1. cobalt ditelluride (CoTe2) (#58), Zn_Co center, 1 out of 8: DFT (PBEsol) unit-cell parameter a 5.297 angstrom, cell parameter along the b axis 6.274 angstrom, lattice constant c 3.894 angstrom, mean dopant-site bond length (CN = 6) 2.711 angstrom, volume change per atom 2.892 %
2. WNbSSe3 (#156): PBE+D3(BJ) unit-cell parameter a 3.318 angstrom, lattice constant c 12.46 angstrom
3. magnesium manganese boride Mg2MnB6 (#12): DFT (PBE) unit-cell parameter a 8.589 angstrom, cell parameter along the b axis 3.032 angstrom, lattice constant c 6.218 angstrom, density 3.467 g/cm3, mean nearest-neighbour distance 1.958 angstrom, cell angle beta (conventional cell) 95.12 °
4. lanthanum ruthenium silicide LaRu2Si2 (#139): DFT (PBEsol) unit-cell parameter a 4.201 angstrom, lattice constant c 9.864 angstrom, density 7.576 g/cm3, mean nearest-neighbour distance 2.549 angstrom, shortest interatomic distance 2.377 angstrom [observed: a = 4.22, c = 9.951 Å (diffraction)]
5. MgZn3O4 (I-42m): DFT (PBE) unit-cell parameter a 4.621 angstrom, lattice constant c 9.240 angstrom
6. MgO (Pm-3n): DFT (PBE) unit-cell parameter a 5.632 angstrom, density 2.248 g/cm3, mean nearest-neighbour distance 1.991 angstrom, average distance from Mg to its 4 nearest neighbors 1.991 angstrom [observed: MgO (Fm-3m): density 3.58 g/cm³ (Irtran 5)]
7. YB2C2 (#127): DFT (PBE) unit-cell parameter a 5.351 angstrom, lattice constant c 3.575 angstrom [observed: a = 5.351, c = 3.561 Å (powder X-ray diffraction)]
8. PtRhNiAl3 (P4mm): DFT (PBE) unit-cell parameter a 2.963 angstrom, lattice constant c 9.208 angstrom, density 8.991 g/cm3, mean nearest-neighbour distance 2.567 angstrom, average distance from Pt to its 14 nearest neighbors 2.820 angstrom